DFT results

Q: What does r²SCAN give for AlNb4 in No. 12?
A: The V/N is 17.6 Å^3/atom.

Q: What does GGA-PBEsol give for Sr3Ca3Pt3Ag2Au in C2 (+2.4% biaxial strain in the (100) plane)?
A: The V/N is 26.2 Å^3/atom.

Q: What does HSE give for HfZrMoZn in No. 99?
A: The V/N is 18.6 Å^3/atom.

Q: What does BLYP give for stannite copper cadmium tin selenide in No. 121?
A: The V/N is 27.2 Å^3/atom.
When it is measured, the volume is 24.26 Å³/atom (diffraction).